Task: estimate the DFT-PBEsol result for Mg2 Pb1 Se2 Sn1 Te2 in P3m1.
Answer: E_onset (α = 10 μm⁻¹) 1.968 eV, reflectivity at 589 nm 38.65 %, n at 589 nm 4.156, Im(ñ) at 589 nm 0.716, n at 193 nm 1.376 and Im(ñ) at 193 nm 1.992

Task: estimate the HSE06+D3 result for C6 F8 O4 in P-1.
Answer: theoretical direct gap Eg,dir 4.566 eV

Q: What does DFT-PBEsol give for Ruddlesden–Popper Sr3V2O7 in I4/mmm (at 3 GPa) (remark: doubtful)?
A: The atomic volume is 12 Å³ per atom.

Task: estimate the DFT-PBEsol result for ZrNi2Si2 in I4/mmm.
Answer: atomic volume 13 Å³ per atom
In the lab, it shows a volume of 13.61 Å³/atom (diffraction).

Task: estimate the GFN1-xTB (tight binding) result for Ti3C2N in Immm (at 6 GPa).
Answer: atomic volume 9 Å³ per atom

Q: What does DFT-r2SCAN give for V4GaS8 in F-43m (-1.5% biaxial strain in the (001) plane)?
A: The average DOS within approximately ±0.4 eV of the Fermi level is 0.644 states/eV per atom, the energy difference ΔE with respect to the unstrained lattice is 3.965 meV per atom and the mean biaxial stress (tension positive) is -2.481 GPa.

Task: estimate the TPSS result for Co1 Ir2 Y2 in Immm (at a pressure of 15 GPa).
Answer: average DOS within approximately ±0.2 eV of the Fermi level 0.900 states/eV per atom, spin polarization P close to the Fermi level -34.75 % and highest spin moment of any atom 1.134 μB

Q: What does r2SCAN-L give for mercury(II) telluride in F-43m (-3% (110) biaxial strain)?
A: The energy difference ΔE with respect to the unstrained lattice is 11.43 meV per atom and the mean biaxial stress (tension positive) is -1.661 GPa.